Simulation summary

formula  space group  method  result  observed
hexagonal LaGaAl  P63/mmc  DFT-PBEsol  a-axis length 4.338 Å; unit-cell parameter c 8.758 Å; volumetric mass density 5.481 g/cc; mean distance to the closest neighbouring atom 2.779 Å  -
rhombohedral LiH3N3C3O3Cl  R3m  DFT (r2SCAN)  mean atomic volume 11.7 Å³ per atom  volume 11.57 Å³/atom (298 K, diffraction)